At the DFT-HSE06 level, NbCu4 [I4/m] shows a volume of 13.1 Å³ per atom.
According to evGW0@r²SCAN, SnInCuTe4 [No. 82] has a calculated smallest direct gap of 1.066 eV.
According to DFT-r2SCAN, RhTi5 [No. 12] has a shortest distance from Rh to its first shell of neighbours of 2.610 Å and a longest distance from Rh to its first shell of neighbours of 3.338 Å.
At the MACE-MPA-0 (machine-learned potential) level, Au8TaZr [No. 83] shows a shear modulus (Hill average) of 33.98 GPa, a Young's modulus (Hill average) of 95.04 GPa, an elastic constant C11 of 193.4 GPa, an elastic constant C12 of 134.9 GPa, an elastic constant C13 of 141.0 GPa and an elastic constant C33 of 183.5 GPa.
According to HSE03, HfZr2S3Se3 [Cm] (+1.6% biaxial strain in the (001) plane) has a calculated smallest direct gap of 1.457 eV.
At the r²SCAN+rVV10 level, In4NaI5 [No. 166] shows a calculated band gap of 1.30 eV.
According to DFT-HSE06, ordered Mg0.25Hg0.75S0.25Se0.75 [No. 156] has a calculated smallest direct gap of 0.610 eV.
According to PBEsol+DMFT, Pd6TaSb [No. 123] has a largest lasting moment of a d shell in the paramagnet of 0.033 μB, a largest instantaneous moment of a d shell of 0.751 μB and a mass enhancement of the quasiparticles of 1.026.
According to HSE06+D3(BJ), C2F6Hg2O6S2 [P-1] (at 6 GPa) has a lowest optical phonon at the zone centre (negative if imaginary) of 35.94 cm⁻¹.
According to HSE06+D3(BJ), C4H5IN2O [P-1] has an electron effective mass of 1.42 electron masses.
According to DFT-HSE06, Sr2CN2Cl2 [No. 164] (remark: doubtful: two programs disagree under PBEsol) has a lattice constant c of 11.32 Å.
At the r²SCAN+D3(BJ) level, C20H20AsF6O4S12 [No. 2] (P = 3 GPa) shows a volume of 10.3 Å³ per atom. Measurements on C20H20AsF6O4S12 (P-1) at ambient pressure find a volume of 12.47 Å³/atom (293 K, diffraction).
At the LAK level, NiAs-type CrS (lattice parameters set to TiS values) shows a density of states within about 0.2 eV of the Fermi level of 0.522 states/eV per atom, a mean Fermi velocity of 3.209 10⁵ m/s, a spin polarisation near the Fermi level of 36.52 % and a largest spin moment on one atom of 3.676 μB. When unstrained CrS (C2/c) is measured, the ordered moment is 3.4 μB (for Cr, 77 K).
According to DFT-PBEsol, VCa2O3 [No. 71] has a formation energy of -2.58 eV per atom.
At the DFT-r2SCAN level, Fe4BaO7 [No. 176] (remark: not the ground state) shows a lattice constant a of 5.196 Å, a lattice constant c of 13.83 Å, a density of 4.854 g/cm³ and a mean distance to the nearest neighbour of 1.983 Å. As measured, it has a = 5.16, c = 13.811 Å (diffraction).
At the DFT (LDA) level, Ag3Ti2 [No. 139] (P = 5 GPa) shows a calculated band gap of 0.00 eV.
According to N12, MnCd3S2Se2 [No. 166] has a spin polarisation near the Fermi level of 49.34 % and a largest spin moment on one atom of 4.105 μB.
At the DFT-PBEsol level, Mg3BaGe8O20 [No. 6] shows a median energy of the optical transitions of 9.705 eV.
At the DFT-r2SCAN level, Pt3Ag7 [C2/m] (+1.5% biaxial strain in the (001) plane) shows a volume of 16.7 Å³ per atom.
At the r²SCAN+D3(BJ) level, Mo3PtS7Te [Pm] (+2.4% uniaxial strain along [100]) shows a volume of 20.1 Å³ per atom.
At the DFT-HSE06 level, AlRh2Ta [No. 123] ([110] axis strained uniaxially by -2%) shows a density of states within about 0.2 eV of the Fermi level of 0.364 states/eV per atom, a mean Fermi velocity of 7.990 10⁵ m/s, an energy relative to the unstrained cell of 5.033 meV/atom and a uniaxial stress, positive in tension of -5.536 GPa.
At the r²SCAN+D3(BJ) level, C6H10Cl4N4Pt [No. 2] shows a lattice constant a of 7.010 Å, a lattice constant b of 7.055 Å, a lattice constant c of 7.210 Å, a density of 2.568 g/cm³ and a mean distance to the nearest neighbour of 1.278 Å. As measured, C6H10Cl4N4Pt (P-1) has a = 7.022 Å (293 K, powder X-ray diffraction, on the paper's own axes).
According to vdW-DF2, SnTi3 [No. 221] (-0.8% equibiaxial strain in (001)) has a volume of 18.9 Å³ per atom.
According to DFT-r2SCAN, ordered PuAs0.75P0.25 [No. 221] (+1.5% equibiaxial strain in (001)) (remark: doubtful: the cells may be in different spin or electronic states, so their differences needn't come from the stated change) has a density of states within about 0.2 eV of the Fermi level of 0.852 states/eV per atom, a spin polarisation near the Fermi level of 99.28 %, a largest spin moment on one atom of 4.766 μB and an energy relative to the unstrained cell of -0.342 meV/atom.
According to DFT-HSE06, TiBaSe3 [No. 221] has a volume of 25.4 Å³ per atom.
According to DFT-PBEsol, W5Nb7 [No. 65] has a density of states within about 0.4 eV of the Fermi level of 0.810 states/eV per atom.
At the HSE06+D3(BJ) level, NbSn2TiSe8 [No. 156] shows a volume of 22.5 Å³ per atom.
According to HLE16, BaSr2Mg3O6 [C2] has a calculated smallest direct gap of 5.171 eV.
At the GFN1-xTB (tight binding) level, ordered AlP0.25As0.75 [No. 38] shows a shear modulus (Hill average) of 30.39 GPa, a Young's modulus (Hill average) of 79.41 GPa, a Poisson's ratio (Hill average) of 0.307, a Vickers hardness (empirical estimate) of 4.589 GPa, a longitudinal speed of sound in a polycrystal of 5.576 km/s and a transverse speed of sound in a polycrystal of 2.945 km/s.
According to SOGGA, double perovskite WCoCa2O6 (AFM, alternating (001) planes) (remark: doubtful: it includes the strain energy of another functional's geometry) has an energy relative to the ferromagnetic start of 23.54 meV per Co atom.
According to DFT-PBEsol, PbGa2Ir4Sr4Ge [No. 107] has a density of states within about 0.4 eV of the Fermi level of 0.497 states/eV per atom.
At the revTPSS level, Ta2Sr3O8 [No. 166] ([1-100] axis strained uniaxially by +1%) shows a calculated band gap of 4.25 eV.